According to rigid-ion Morse (force field), MgZnO2 [Cm] (at 3 GPa) has a volume of 12 A^3/atom. According to revPBE, VInP2Cl2 [P-6m2] has an electronic density of states near the Fermi level (within about 0.2 eV) of 0.748 states/eV per atom. At the rVV10 level, Sn2NbS6 [P-3m1] shows a calculated bandgap of 0.0 eV. At the PBE level, Fe2CdSr3O6 [C2/m] ((100) biaxial strain, ε = +1.6%) shows a net magnetization of 0.6 μB/atom. At the PW91 level, ZrSnSr2O6 [P4/mmm] shows a volume of 14 A^3/atom. According to PBE+D3(BJ), Mg2SSe [R3m] has a volume of 24 A^3/atom. According to MACE-MPA-0 (machine-learned potential), a sheet of HfSTe has a lowest q = 0 optical phonon frequency ν_opt (minus sign if imaginary) of 96.28 1/cm. At the rev-vdW-DF2 level, Mo4SSeTe6 [P3m1] (under uniaxial strain of +2.25% in the [11-20] direction) shows a strain averaged over the two transverse directions of -0.494 %. According to r2SCAN, AlAgTe2 [I-42d] (+1.6% biaxial (001) strain at constant perpendicular cell length) has a hole effective mass (harmonic mean over directions) of 0.313 mₑ. According to PBEsol, SnNi2Mo [Fm-3m] (+1.5% biaxial (001) strain at constant perpendicular cell length) has an electronic density of states near the Fermi level (within about 0.2 eV) of 1.067 states/eV per atom, a mean Fermi velocity ⟨vF⟩ of 2.248 10⁵ m/s, a spin polarization ratio near the Fermi energy of 36.52 %, a maximum local spin moment of 0.848 μ_B, a strain energy of 6.607 meV atom⁻¹ and a mean in-plane stress (negative in compression) of 5.382 GPa. According to PBE, GaZnMn6C2 [P4/mmm] has an electronic density of states near the Fermi level (within about 0.2 eV) of 0.807 states/eV per atom, a spin polarization ratio near the Fermi energy of -42.65 % and a maximum local spin moment of 2.196 μ_B. At the PET-OMat-S (machine-learned potential) level, Mn2SiO4 [I-42m] (remark: not the ground state; without LO-TO splitting) shows a maximum zone-center phonon frequency (no LO-TO splitting) of 864 1/cm. At the non-SCC DFTB (tight binding) level, SiO2 [Cmcm] ((100) biaxial strain, ε = -0.5%) shows a volume of 18 A^3/atom. As measured, unstrained SiO2 (P3221) has a volume of 12.58 Å³/atom (298 K, diffraction). At the EAM (force field) level, Cu3Pt [Pm-3m] shows a polycrystalline longitudinal sound velocity of 4.135 km s⁻¹, a S-wave velocity of the polycrystalline material of 1.952 km s⁻¹ and a Debye temperature from elastic constants of 287.2 K. At the PBEsol level, L10 NiFe [P4/mmm] (+0.8% uniaxial strain along [001]) shows a lowest q = 0 optical phonon frequency ν_opt (minus sign if imaginary) of 208.7 1/cm. At the SevenNet-0 (machine-learned potential) level, B3 AlP (lattice fixed to that of GaP) shows a Hill-averaged shear modulus GH of 30.99 GPa, a Hill-averaged Young's modulus of 82.95 GPa, an elastic constant C11 of 114.0 GPa, an elastic constant C12 of 71.11 GPa, an elastic constant C44 of 39.65 GPa and a Poisson's ratio (Voigt–Reuss–Hill average) of 0.338.